First-principles data

| Formula | Symmetry | Case | Theory | Remark | Result | measured |
|---|---|---|---|---|---|---|
| KIF2 | P63/mmc | (10-10) plane strained biaxially by +3%, remaining dimensions unchanged | r²SCAN | - | softest optical mode frequency at q = 0 (negative if unstable) -25.27 cm⁻¹ | - |
| Zr3C2 | P-3m1 | (11-20) plane strained biaxially by +1.5%, remaining dimensions unchanged | PET-MAD-S 1.6 (machine-learned potential) | without LO-TO splitting | top zone-centre optical mode 563 cm⁻¹ | - |
| α-VIr | Cmmm | under uniaxial strain of -0.5% in the [100] direction | GGA-PBEsol | - | softest optical mode frequency at q = 0 (negative if unstable) 122.2 cm⁻¹ | - |
| Ti2Ta | Cmcm | - | r²SCAN | - | mass density 8.716 g/cm3; nearest-neighbor distance averaged over all atoms 2.773 Å; lattice parameter along the a axis 8.417 Å; b-axis lattice constant 5.301 Å; lattice parameter c 4.725 Å; Ta-site bond length averaged over the 12 nearest neighbours 2.926 Å | - |
| LaScPS | R3m | - | r²SCAN | - | electronic DOS in a window of about ±0.2 eV centered on the Fermi energy 0.362 states/eV per atom; mean Fermi velocity ⟨v_F⟩ 6.264 10⁵ m/s; orientationally averaged unscreened plasma frequency 4.476 eV; bare in-plane plasma frequency ω_p,ab 4.428 eV; intraband plasma frequency ω_p (E ∥ c) 4.569 eV; product of resistivity and electron mean free path, averaged over directions 17.07 10⁻¹⁶ Ω m² | - |
| Cs2Na2OAt2 | I4/mmm | - | SG4 | - | Hill shear modulus 4.90 GPa; Hill-averaged Young's modulus 12.64 GPa; C11 22.67 GPa; C12 20.20 GPa; C13 1.74 GPa | - |
| Ru3Cu2Al5 | P4/mmm | - | mBEEF | - | electronic DOS in a window of about ±0.2 eV centered on the Fermi energy 0.465 states/eV per atom | - |
| Ga2InN2Sb | Cm | - | HSE12s | doubtful: it relaxed to a cell whose proportions differ from the given one's by over 8% | volume 17.0 A^3/atom | - |
| MnFe2Pd3 | P4/mmm | lattice parameters set to MnFe2Co3 values | PBEsol+SOC | - | electronic DOS in a window of about ±0.2 eV centered on the Fermi energy 1.277 states/eV per atom; maximum local spin moment 3.422 μB; magnitude of the largest atomic orbital magnetic moment 0.057 μB | - |
| CrAs2 | P-6m2 | - | BEEF-vdW | - | volume 17.7 A^3/atom | - |
| TaNi2Sn | Fm-3m | - | GGA-PBEsol | without LO-TO splitting | top zone-centre optical mode 185 cm⁻¹ | - |
| cotunnite-type MgH2 | - | - | r²SCAN | - | heat of formation -0.17 eV per atom | MgH2 (P42/mnm): formation enthalpy -76.1 kJ/mol |
| Sc4Sb3Se | Pm-3m | - | optB88-vdW | - | electronic DOS in a window of about ±0.2 eV centered on the Fermi energy 0.330 states/eV per atom | - |
| CSi5 | Imm2 | - | HSE | doubtful | theoretical lowest direct band-gap energy E_dir 0.401 eV | - |
| Hf2SnNbSe8 | P3m1 | - | MS1 | doubtful: it includes the strain energy of another functional's geometry | heat of formation -0.93 eV per atom | - |
| Ti4GaO2S | P-6m2 | - | GGA-PBEsol | - | volume 12.1 A^3/atom | - |
| CeIrPt | Imma | - | r²SCAN | - | theoretical band gap E_g 0.00 eV | - |
| Sn3SiO8 | Immm | - | r²SCAN | without LO-TO splitting | top zone-centre optical mode 829 cm⁻¹ | - |
| MgCuPdAu | Pmmm | - | HSE | - | K_0 121 GPa | - |
| Cd6S5Se | P-3m1 | - | WC | doubtful: it includes the strain energy of another functional's geometry | heat of formation -0.53 eV per atom | - |
| ordered Mg0.6Cd0.2Hg0.2Se0.2Te0.8 | Cm | - | HSE | - | theoretical band gap E_g 1.88 eV | - |
| ordered Rb0.5Li0.5Br | Immm | under uniaxial strain of +1.5% in the [100] direction | MACE-MPA-0 (machine-learned potential) | - | E_strain 0.514 meV/atom; uniaxial stress (tension positive) 0.328 GPa | - |
| La2Mn2O3Te2 | I4/mmm | (100) plane strained biaxially by -2.4%, remaining dimensions unchanged | HSE | - | theoretical lowest direct band-gap energy E_dir 2.239 eV; maximum local spin moment 4.206 μB; E_strain 12.89 meV/atom; average of the two in-plane principal stresses (tension taken as positive) -4.521 GPa | - |
| Zn2SiS4 | Fd-3m | - | BEEF-vdW | - | heat of formation -0.54 eV per atom | - |
| LaAg3Si2 | Cmmm | - | HSE | without LO-TO splitting | top zone-centre optical mode 262 cm⁻¹ | - |
| hexagonal La2O3 | - | - | LDA | - | volume 15.6 A^3/atom | La2O3 (Ia-3): volume 18.62 Å³/atom (diffraction) |
| Sr6S5Se | C2/m | (001) plane strained biaxially by +2.25%, remaining dimensions unchanged | DSH | - | theoretical lowest direct band-gap energy E_dir 4.755 eV | - |
| RhSn2 | Fm-3m | (001) biaxial strain, ε = -2% | r2SCAN+rVV10 | - | electronic DOS in a window of about ±0.2 eV centered on the Fermi energy 0.350 states/eV per atom; mean Fermi velocity ⟨v_F⟩ 8.831 10⁵ m/s; E_strain 8.295 meV/atom; average of the two in-plane principal stresses (tension taken as positive) -3.212 GPa | - |
| LiIrGa2 | Fm-3m | - | WC | - | electronic DOS in a window of about ±0.2 eV centered on the Fermi energy 0.395 states/eV per atom; mean Fermi velocity ⟨v_F⟩ 8.046 10⁵ m/s | - |
| BaMgSF2 | P4mm | - | mTASK | doubtful | m_h* (harmonic average over directions) 0.900 m0 | - |
| Y4Fe4BC3 | I4mm | - | HSE | - | volume 15.3 A^3/atom | - |
| ZrTiSi2O8 | I-4m2 | - | PET-MAD-S 1.6+D3(BJ) (machine-learned potential) | - | volume 10.3 A^3/atom | - |